First-principles data

PBEsol run on Co2LiGe (P4/mmm, tetragonal) finished: electronic DOS in a window of about ±0.4 eV centered on the Fermi energy = 0.868 states/eV per atom
r2SCAN run on Ca2Cu2Ga (C2/c), (010) surface, 8.3 Å film finished: E_vac − E_F = 3.08 eV
SG4 run on VPd2Cu, (110)-oriented slab, ca. 8 Å thick finished: E_vac − E_F = 4.56 eV
r2SCAN run on Ca4Mg (P-42_1c, tetragonal) finished: ΔE_f = 0.05 eV/atom
r2SCAN run on LuScCu2O2Se2 (P4mm, tetragonal), Sr_Lu defect, 1 out of 4 finished: calculated largest spacing between adjacent energy levels near the Fermi level = 1.362 eV, calculated energy separation between the highest filled and lowest empty states = 0.000 eV
r2SCAN run on Ca2LaYGa4Si3Ge (Cm, monoclinic) finished: ΔE_f = -0.63 eV/atom
r2SCAN run on HgAsP(11-20) slab (R3m, rhombohedral), slab thickness = 5.1 Å finished: surface formation energy = 0.31 J/m²
vdW-DF3-opt1 run on YSbS3(0 1 0) slab (P2_1/m, monoclinic), slab thickness = 12.2 Å finished: EA = 3.77 eV
HSE03 run on Mg3Pd2AuGa3 (P-62m, hexagonal), Mn_Mg defect, 1 out of 9 finished: electronic DOS in a window of about ±0.4 eV centered on the Fermi energy = 0.270 states/eV per atom, spin polarisation near the Fermi level = -0.18 %, net μ_spin per cell = 4.504 μB, largest single-site spin moment (m_max) = 4.465 μB
HSE06 run on Y2Ir4Ge3Si (P-4m2, tetragonal), Vac_Si⁰ defect, 40-atom cell, chemical potentials of the pure elements (remark: doubtful: it includes the strain energy of another functional's geometry) finished: energy of formation = 2.45 eV
PBEsol run on BaSrAg2P2 (P-3m1, trigonal), S_P defect, 1 out of 8 finished: substitutional energy = -0.46 eV
r2SCAN run on WMo3 (P4/mmm, tetragonal) finished: electronic DOS in a window of about ±0.4 eV centered on the Fermi energy = 0.568 states/eV per atom
HSE06 run on Nb2VSi2 (P4/mbm), (100) surface, 13.0 Å film finished: E_vac − E_F = 4.11 eV
PBEsol run on Li2BaAs2 (I4/mmm) finished: single-crystal elastic constant C44 = 40.04 GPa, isotropic Poisson ratio (VRH) = 0.169, longitudinal sound velocity v_l (polycrystalline) = 4.389 km/s, S-wave velocity of the polycrystalline material = 2.770 km/s, Θ_D (elastic) = 325.9 K
LDA run on Sc3NiZn2 (Cmmm, orthorhombic) finished: calculated electronic band gap = 0.00 eV
PBEsol run on ZrNbSe4, 2D sheet finished: E_vac − E_F = 5.05 eV
HSEsol run on Hf2Ta3Nb2C7 (I4mm) finished: electronic DOS in a window of about ±0.4 eV centered on the Fermi energy = 0.241 states/eV per atom
PBEsol run on CaPt3Al2 (P6/mmm), neutral Ca interstitial, 36-atom cell finished: electronic DOS in a window of about ±0.4 eV centered on the Fermi energy = 0.286 states/eV per atom
r2SCAN run on Y3Cu2In3(10-10) slab (P-62m, hexagonal), slab thickness = 19.4 Å finished: ⟨d_NN⟩ = 2.866 Å, distance between the top and bottom atomic planes of the slab = 17.88 Å, smallest interatomic separation = 2.704 Å
LDA run on Au3Ag3Al2(10-10) slab (P-62m, hexagonal), slab thickness = 6.3 Å finished: electronic DOS in a window of about ±0.2 eV centered on the Fermi energy = 0.300 states/eV per atom
HISS run on FeB4 (Pnnm, orthorhombic) finished: average volume per atom = 6.9 Å^3/atom; vs measured: volume = 7.28 Å³/atom (diffraction)
LDA run on Al8P7As (Pm), neutral H interstitial, 32-atom cell, from the pure elements (remark: doubtful: it includes the strain energy of another functional's geometry) finished: energy of formation = 1.56 eV
WC run on Lu3Sc3In2O (Fmm2, orthorhombic) (remark: doubtful: it includes the strain energy of another functional's geometry) finished: ΔE_f = -0.97 eV/atom
r2SCAN+D3(BJ) run on KPO2F2 (Pnma, orthorhombic), O_i⁰ defect, 24 atoms/cell (remark: doubtful: it relaxed to a cell whose proportions differ from the given one's by over 8%) finished: calculated largest spacing between adjacent energy levels near the Fermi level = 4.261 eV, calculated energy separation between the highest filled and lowest empty states = 4.261 eV